r2SCAN+rVV10 run on monoclinic Pd(NO3)2 (space group P21/c, #14) finished: theoretical band gap = 1.84 eV
r²SCAN run on LiLa2RuO6 (space group P21/c) finished: theoretical band gap = 1.28 eV
r²SCAN run on triclinic LiZnBO3 (space group P-1, #2) finished: theoretical band gap = 4.22 eV
r²SCAN run on Li4NpO5 (space group I4/m) finished: theoretical band gap = 2.03 eV
r²SCAN run on monoclinic AgSnF5 (space group C2/c, #15) finished: theoretical band gap = 1.84 eV
r2SCAN+U run on rhombohedral GdCr3(BO3)4 (space group R32, #155) finished: theoretical band gap = 3.19 eV
r2SCAN+rVV10 run on orthorhombic PbICl (space group Pnma, #62) finished: theoretical band gap = 3.12 eV
r2SCAN+rVV10 run on monoclinic Sr6Se5S (space group C2/m, #12) finished: theoretical band gap = 2.62 eV
r²SCAN run on hexagonal ZrPdAs (space group P-62m, #189) finished: theoretical band gap = 0.00 eV
r²SCAN run on tetragonal LaHO (space group P4/nmm, #129) finished: theoretical band gap = 2.77 eV
r²SCAN run on monoclinic Cs4Cu3F10 (space group C2, #5) finished: theoretical band gap = 1.24 eV
r²SCAN run on monoclinic Li6PS5I finished: theoretical band gap = 2.72 eV [experiment: Li6PS5I (F-43m): band gap = 3.91 eV (powder, UV-vis diffuse reflectance)]
r²SCAN run on CuBSeS (space group I212121) finished: theoretical band gap = 1.84 eV
r²SCAN run on Li3VO4 (space group Pmn21) finished: theoretical band gap = 4.45 eV [experiment: optical gap = 3.87 eV (single crystal, UV-visible transmission edge)]
r²SCAN run on rhombohedral CsPbF3 finished: theoretical band gap = 4.10 eV
r²SCAN run on tetragonal K2MgH4 (space group I4/mmm, #139) finished: theoretical band gap = 4.03 eV
r²SCAN run on trigonal BiGaSeO6 (space group P-31c, #163) finished: theoretical band gap = 2.24 eV
r²SCAN run on Na2SO4-V finished: theoretical band gap = 5.94 eV
r²SCAN run on cubic Ba2LaSbO6 (space group Pn-3, #201) finished: theoretical band gap = 4.92 eV
r²SCAN run on tetragonal Ga2HfF6 (space group P42/mnm, #136) finished: theoretical band gap = 4.07 eV
r2SCAN+U run on rhombohedral BaFeF6 (space group R-3m, #166) finished: theoretical band gap = 0.00 eV
r2SCAN+rVV10 run on rhombohedral Ba3YInS6 (space group R-3c, #167) finished: theoretical band gap = 2.91 eV
r²SCAN run on Ba2ZnReO6 (space group Fm-3m) finished: theoretical band gap = 0.16 eV
r²SCAN run on Ag2SO3 (space group P21/c) finished: theoretical band gap = 2.54 eV [experiment: optical gap = 3.31 eV (powder, UV-vis diffuse reflectance)]
r2SCAN+rVV10 run on monoclinic AgCdInSe3 (space group Cm, #8) finished: theoretical band gap = 0.18 eV
r2SCAN+U run on tetragonal MnCrAsO6 (space group P42nm, #102) finished: theoretical band gap = 0.75 eV
r2SCAN+rVV10 run on monoclinic ZrS2I2 (space group C2/m, #12) finished: theoretical band gap = 1.57 eV
r2SCAN+rVV10 run on rhombohedral Cs3Tb2Br9 (space group R-3c, #167) (remark: 4f levels left out) finished: theoretical band gap = 4.39 eV
r²SCAN run on tetragonal SrCu2(BO3)2 (space group I4/mcm, #140) finished: theoretical band gap = 1.48 eV
r²SCAN run on Li16Nb2ON8 (space group R-3) finished: theoretical band gap = 3.96 eV
r²SCAN run on sillenite-type Bi12SiO20 finished: theoretical band gap = 3.19 eV [experiment: band gap = 3.4 eV (80 K, photocurrent excitation)]
r²SCAN run on monoclinic SiP2O7 finished: theoretical band gap = 7.00 eV